First-principles data

r2SCAN+U run on LiNiMnF6 (space group P42nm, No. 102) finished: largest atomic moment = 3.35 μB, magnetisation = 0.00 T, lead of parallel spins over the best other order = -14.3 meV per magnetic atom
HSE run on LiMg2AlO4 (space group Cmmm, No. 65) finished: theoretical least direct gap = 7.32 eV
an optimally tuned hybrid (PBE-based) run on BeP2O4F4 (space group I4122, No. 98) finished: theoretical excess of the least direct gap over the band gap, by the optimally tuned hybrid = 0.00 eV, tuned share of exact exchange at short range = 39.5 %, spread of the Wannier function that it's tuned on = 3.38 Å²
r2SCAN with spin-orbit coupling, self-consistent run on MnSc2O2I4 (space group P-4m2, No. 115) finished: self-consistent anisotropy constant K in r2SCAN = -0.49 MJ/m³, self-consistent anisotropy energy per magnetic atom in r2SCAN = -0.695 meV
r2SCAN+rVV10 run on As (space group Pm-3m, No. 221) finished: formation energy = 0.13 eV/atom; vs measured: As (γ, yellow, cubic): formation enthalpy 3.5 kcal/mol (298 K)
r²SCAN run on TlOs(SO4)2 (space group C2/m, No. 12) finished: formation energy = -1.19 eV/atom
GGA-PBE run on RbCuMn3S4 (space group Ima2, No. 46) finished: formation energy = -0.74 eV/atom
r²SCAN run on MnS (space group Pbcm) finished: density = 3.05 g/cm³, energy above competing phases = 347 meV/atom, cohesive energy = 3.87 eV/atom; vs measured: MnS (Fm-3m): density 4 g/cm³, cohesive energy 773 kJ/mol (heats of formation)
r2SCAN+rVV10 run on Cs2MnPdF6 (space group Fm-3m, No. 225) finished: formation energy = -2.63 eV/atom
r²SCAN run on Lu4Ag4O9 (space group Cm, No. 8) finished: net magnetic moment = 0.00 μB/atom
r²SCAN run on Pt2MnAl (space group Fm-3m, No. 225) finished: formation energy = -0.86 eV/atom
an optimally tuned hybrid with spin-orbit coupling run on Cs3Sb2Cl9 (space group R3m, No. 160) finished: theoretical band gap = 4.47 eV; vs measured: Cs3Sb2Cl9 (P-3m1): optical gap 2.86 eV (295 K, UV-vis absorption)
r2SCAN+U run on CoFe3O6 (space group P-1) finished: formation energy = -1.52 eV/atom
r2SCAN+U run on La2CoMnO6 (space group C2/m, No. 12) finished: net magnetic moment = 0.60 μB/atom; vs measured: La2CoMnO6 (P21/c): saturation moment per atom 0.568 μB (powder, 5 K, vibrating-sample magnetometry at 5 T)
r²SCAN run on LaMnSi3 (space group I4mm, No. 107) finished: net magnetic moment = 0.00 μB/atom
HSE run on TlI (space group I41md, No. 109) finished: theoretical least direct gap = 3.24 eV; vs measured: TlI (Cmcm): band gap 2.8 eV
r²SCAN run on KVH3 (space group P63/mmc, No. 194) finished: formation energy = -0.34 eV/atom
r2SCAN+U run on NiBO3 (space group R-3) finished: theoretical least direct gap = 0.70 eV
r²SCAN run on CaMnO2 (space group R-3m) finished: largest atomic moment = 4.24 μB, magnetisation = 0.00 T, lead of parallel spins over the best other order = -20 meV per magnetic atom
r²SCAN run on Ga2HfTe4 (space group P63/mmc, No. 194) finished: density = 6.12 g/cm³, energy above competing phases = 6 meV/atom
r²SCAN run on LuGa2 (space group Imma, No. 74) finished: volume = 18.9 Å³/atom
r2SCAN+rVV10 run on BaAg4Te3 (space group Cmcm, No. 63) finished: volume = 27.7 Å³/atom
r²SCAN run on Mn2VGa (space group Fm-3m, No. 225) finished: bulk modulus = 103 GPa
r2SCAN+U run on Y2MgCoO6 (space group P21/c, No. 14) finished: largest atomic moment = 0.98 μB, magnetisation = 0.00 T, lead of parallel spins over the best other order = -1 meV per magnetic atom
GGA-PBE run on CrMo2O6 (space group P42/mnm) finished: shear modulus = 120 GPa, Young's modulus = 310 GPa
r²SCAN run on CaVOS2 (space group P-1, No. 2) finished: largest atomic moment = 1.05 μB, magnetisation = 0.00 T, lead of parallel spins over the best other order = -13 meV per magnetic atom
r²SCAN run on NaLi4F5 (space group I4/mmm) finished: density = 2.69 g/cm³, energy above competing phases = 48 meV/atom, cohesive energy = 4.26 eV/atom
r2SCAN+rVV10 run on CsMn2P2 (space group I4/mmm, No. 139) finished: density = 4.28 g/cm³, energy above competing phases = -26 meV/atom, cohesive energy = 3.64 eV/atom, states at Fermi level = 0.71 per eV per atom
r2SCANh run on Na2CdS2 (space group Ibam, No. 72) finished: net magnetic moment = 0.00 μB/atom
r2SCAN+D4 run on ordered PSe0.5S0.5 (space group C2/c, No. 15) finished: volume = 24.9 Å³/atom
LDA against the same mixture run on Lu2NiGe3 (space group P6/mmm, No. 191), compare: mixture finished: energy in LDA above the mixture of its competing phases = 67 meV per atom
r2SCAN+rVV10 run on LaScSbF (space group I4/mmm, No. 139) (remark: the magnetic order is undecided) finished: largest atomic moment = 0.45 μB, magnetisation = 0.08 T, size of the spin polarisation at Fermi level = 49 %, lead of parallel spins over the best other order = 0.2 meV per magnetic atom